DFT results

With GGA-PBEsol, we obtain for ZnSeO₃ (Pbca, No. 61) (+2.25% uniaxial strain along [100], other dimensions held) (remark: doubtful: the k-points may have missed a band edge, or a crossing of bands) a theoretical E_gap of 4.0 eV.
With PBE0@PBE, we obtain for ZnSnF₆ (Pm, No. 6) (-1.5% biaxial strain in the (100) plane) a theoretical E_gap of 4.8 eV.
Calculations on BeZnO₂ (Pmn2₁, No. 31) (-3% biaxial strain in the (001) plane, other dimensions held) with HSE06@PBE yield a theoretical E_gap of 4.3 eV.
Calculations on CrZrHfN₃ (P3m1, No. 156) with GGA-PBE yield a theoretical E_gap of 0.0 eV.
Calculations on PdAuSn₈ (C222, No. 21) (-1.5% biaxial strain in the (001) plane) with WC yield a theoretical E_gap of 0.0 eV.
With HSE06@PBE, we obtain for BaCaW2O8 (I-4) (on the lattice of BaSrW2O8) a theoretical E_gap of 6.0 eV.
Calculations on Na₅LiS₆ (Amm2, No. 38) (-2.25% biaxial strain in the (001) plane) with HSE06@PBE yield a theoretical E_gap of 1.6 eV.
With PBE+D3(BJ), we obtain for SbSI (Pnma, No. 62) (+3% shear strain between [010] and [100]) a theoretical E_gap of 1.5 eV. As measured, unstrained SbSI (Pnma) has a band gap of 1.88 eV.
Calculations on In2O3 (P-3m1) with HSE06@PBE yield a theoretical E_gap of 1.9 eV. As measured, In2O3 (cubic, Ia-3) has a band gap of 2.8 eV (direct).
Calculations on perovskite BaSnO₃ with HSE06 hybrid DFT yield a theoretical E_gap of 2.6 eV. Experiment gives BaSnO3 (Pm-3m) a band gap of 2.99 eV (cubic perovskite, single crystal, 297 K, indirect, optical transmission).
Calculations on Li₂MgMnPd₄ (R3̄m, No. 166) with GGA-PBE yield a theoretical E_gap of 0.0 eV.
Calculations on HfZrTa₂Te₈ (P2/m, No. 10) (-2.4% uniaxial strain along [010]) with DFT-LDA yield a theoretical E_gap of 0.0 eV.
Calculations on GaAlSb₂ (P4̄m2, No. 115) (at 4 GPa) with HSE06@PBE yield a theoretical E_gap of 1.1 eV.
With PW91, we obtain for cubic SrVO₃ (+0.5% biaxial strain in the (111) plane) a theoretical E_gap of 0.0 eV.
With SCAN, we obtain for InGa₂PBi₂ (I4̄m2, No. 119) a theoretical E_gap of 0.0 eV.
With HSE06@PBE, we obtain for MgZnO₂ (P4̄m2, No. 115) a theoretical E_gap of 3.6 eV. In the lab, Mg0.5Zn0.5O (alloy) shows a band gap of 4.5 eV (film).